Calculated properties

1. trigonal S2 Se2 Sn1 Zr1 (space group P3m1): DFT-LDA orientationally averaged effective hole mass (harmonic average) 0.595 m_0
2. high cristobalite (SiO2): GGA-PBEsol (remark: doubtful) orientationally averaged effective hole mass (harmonic average) 1.542 m_0
3. HfZrTi2Si4 (space group Pm), 1 + 1 superlattice: r²SCAN avg. distance from Zr to its 7 NNs 2.724 Å, avg. distance from Hf to its 7 NNs 2.713 Å
4. rock-salt CrN (space group Fm-3m): r²SCAN (remark: not the ground state) calculated bandgap 0.00 eV
5. monoclinic ordered Cd0.5Mg0.25Zn0.25Se0.25Te0.75 (space group Pm), 1:1 superlattice: PET-OMat-S (machine-learned potential) formation energy from the elements -0.61 eV atom⁻¹
6. S1 Se1 W1, two-dimensional (2D) nanosheet, bilayer, 0° twist, S at the hollow site: rSCAN calculated smallest valence-to-conduction band gap at the same k-point 1.201 eV
7. fcc Pd: vdW-DF cell volume per atom 16.3 A^3/atom [lab value: volume = 14.75 Å³/atom (diffraction)]
8. WS2, sheet, two layers, turned 180°, S over a hollow: LDA (VWN) calculated bandgap 1.38 eV
9. rhombohedral Pd1 Rh1 (space group R-3m), 1:1 superlattice: GGA-PBEsol cell volume per atom 14.0 A^3/atom
10. rhombohedral Co2 Fe2 Ni2 Pd1 Pt1 (space group R3m), 2:2 superlattice: GGA-PBE formation energy from the elements 0.09 eV atom⁻¹
11. tetragonal Co2 Cu4 Ni1 Pt1 (space group P4mm), 2:2 superlattice: GGA-PBE formation energy from the elements 0.04 eV atom⁻¹
12. alpha-FeSO4 (space group Cmcm): PBE+U magnetization M 0.67 Bohr magnetons per atom